First-principles data

HSE run on SbSeI in Pnma finished: computed minimum direct band gap = 2.07 eV
HSE run on TiBaGe₃O₉ in P6̄c2 finished: computed minimum direct band gap = 5.16 eV
HSE run on AlZn₂K₂As₃ in P6₃mc finished: computed minimum direct band gap = 1.14 eV
r²SCAN run on NaSbBr₂F₂ in Cmm2 finished: computed minimum direct band gap = 2.92 eV
HSE run on Sr2NF in R-3m finished: computed minimum direct band gap = 2.69 eV
HSE run on Be₂MgF₆ in P1 finished: computed minimum direct band gap = 9.82 eV
HSE run on Cs₃H₃S in Pmm2 finished: computed minimum direct band gap = 3.94 eV
HSE run on In₂CuSe₃I in P1 finished: computed minimum direct band gap = 1.55 eV
HSE run on ZrCuKSe₃ in Cmmm finished: computed minimum direct band gap = 0.93 eV, volumetric mass density = 4.77 g/cm^3, energy above the convex hull of competing phases = 9 meV atom⁻¹ [measured: ZrCuKSe3 (Cmcm): band gap 0.9 eV (powder, diffuse reflectance)]
HSE run on NbTiLuO₆ in P3 finished: computed minimum direct band gap = 5.10 eV, volumetric mass density = 6.27 g/cm^3, energy above the convex hull of competing phases = 37 meV atom⁻¹
HSE run on LiSbS₂ in C2/c finished: computed minimum direct band gap = 1.02 eV, volumetric mass density = 3.73 g/cm^3, energy above the convex hull of competing phases = 20 meV atom⁻¹
HSE run on Cu2WSe4 in I-42m finished: computed minimum direct band gap = 2.17 eV